Formula  Space group  Method  Remark  Volume per atom [Å³ per atom]  observed
InN  -  MACE-MPA-0 (machine-learned potential)  -  16.2  volume = 15.39 Å³/atom (diffraction)
In6Ga2Te7S  Amm2  MACE-MPA-0 (machine-learned potential)  -  32.0  -
GeSiTi  Fdd2  DFT-r2SCAN  -  14.9  -
ordered Cd0.75Zn0.25O  C2/m  MACE-MPA-0 (machine-learned potential)  -  12.7  -
Co2Ni2Pd  I4mm  MACE-MPA-0 (machine-learned potential)  -  12.0  -
Hf2SnSiO8  I-4m2  DFT-PBE  -  12.2  -
CNa  Immm  PBE+D3(BJ)  -  17.4  volume = 18.05 Å³/atom (diffraction)
In4As3P  P-43m  MACE-MPA-0 (machine-learned potential)  -  28.9  -
LaRu3SiGe  P63/mmc  DFT-PBEsol  -  16.8  -
ordered TlCl0.5Br0.5  R-3m  DFT-PBEsol  -  33.2  -
CoCuNiPd  Pmm2  SevenNet-l3i5 (machine-learned potential)  -  12.2  -
ordered GeSe0.5S1.5  C2  PET-OMat-S (machine-learned potential)  -  26.7  -
N2NbV  P3m1  MACE-MPA-0 (machine-learned potential)  doubtful: it relaxed to a cell whose proportions differ from the given one's by over 8%  11.9  -
ordered Ta0.5Nb0.5Ru  P4/mmm  DFT-PBE  -  16.1  -
C54 TiSi2  Fddd  PET-MAD-S 1.6 (machine-learned potential)  -  13.9  volume = 14.14 Å³/atom (diffraction)
AlBN2  P3m1  PET-OMat-S (machine-learned potential)  -  8.4  -
FH3O  Pnma  PBE+D3(BJ)  -  8.3  volume = 8.03 Å³/atom (diffraction)
alpha-quartz GeO2  -  MACE-MPA-0+D3(BJ) (machine-learned potential)  -  13.8  volume = 13.53 Å³/atom (diffraction)
Hf3P2Se3  P-62m  PET-OMat-S (machine-learned potential)  -  21.0  -
AgTe3  Im-3m  DFT-PBE  -  29.0  AgTe3 (R3m): volume = 28.44 Å³/atom (diffraction)
Ag2AlSc  Fm-3m  DFT-PBEsol  -  17.2  volume = 17.68 Å³/atom (diffraction)
ordered Mg0.25Cd0.25Zn0.5O  Pm  SevenNet-l3i5 (machine-learned potential)  -  13.4  -
GeSiW  Cm  DFT-PBEsol  -  14.2  -
ordered Cs2Sn0.5Ge0.5I5.5Cl0.5  Cm  PET-OMAD-S (machine-learned potential)  -  40.9  -